Simulation summary

MoTa2Zr2C5 (No. 44) / PET-OMat-S (machine-learned potential) / volume 11.7 Å³ per atom
HgZn2Se3 (No. 1) / PET-OMat-S+D3(BJ) (machine-learned potential) / volume 22.2 Å³ per atom
ZnMgS2 (No. 156) / PBEsol / volume 20.9 Å³ per atom
GaAl3Mg4S10 (No. 8) / MACE-MPA-0+D3(BJ) (machine-learned potential) / volume 19.6 Å³ per atom
CuIn2Cl2Br2 (No. 139) / PET-OMAD-S (machine-learned potential) / volume 25.0 Å³ per atom
AlPd3 (No. 221) / MS1 / volume 14.3 Å³ per atom
Cd2Zn2Ca3 (No. 71) / optB88-vdW / volume 25.3 Å³ per atom
Ni5PdPtMn (No. 123) / PBEsol / volume 11.8 Å³ per atom
rubidium aluminate (No. 122) / PBEsol / volume 15.3 Å³ per atom [expt.: RbAlO2 (Fd-3m): volume = 15.47 Å³/atom (diffraction)]
In4Ag2Au3 (No. 156) / PET-OMAD-S (machine-learned potential) / volume 22.2 Å³ per atom
PdNi (P3m1) / PBEsol / volume 12.7 Å³ per atom
RhPt2Zn (R-3m) / r2SCAN / volume 14.5 Å³ per atom
AgSbSe3 (C2/m) / r2SCAN / volume 27.5 Å³ per atom
Ga4Y5 (No. 12) / r2SCAN / volume 24.8 Å³ per atom
Ni2NbZrSi4 (No. 99) / r2SCAN / volume 14.4 Å³ per atom
CdZnHgSSe2 (No. 1) / r2SCAN / volume 25.7 Å³ per atom
BiPd4As3 (No. 44) / r2SCAN / volume 18.5 Å³ per atom
Ag5Rh4 (No. 139) / PET-OMAD-S (machine-learned potential) / volume 15.1 Å³ per atom
PdAsO4 (No. 109) / r2SCAN / volume 10.5 Å³ per atom
GaInS2 (No. 11) / r²SCAN+D3(BJ)-ATM / volume 27.2 Å³ per atom
ZrFe2OsB2 (Cmmm) / MACE-MPA-0 (machine-learned potential) / volume 11.4 Å³ per atom
CsRbAu2S4 (P4/m) / LDA / volume 25.5 Å³ per atom
Nb2ScLuO8 (No. 3) / SevenNet-0 (machine-learned potential) / volume 12.4 Å³ per atom
Cd2Hg2ZnTe5 (I-4m2) / SevenNet-l3i5 (machine-learned potential) / volume 35.2 Å³ per atom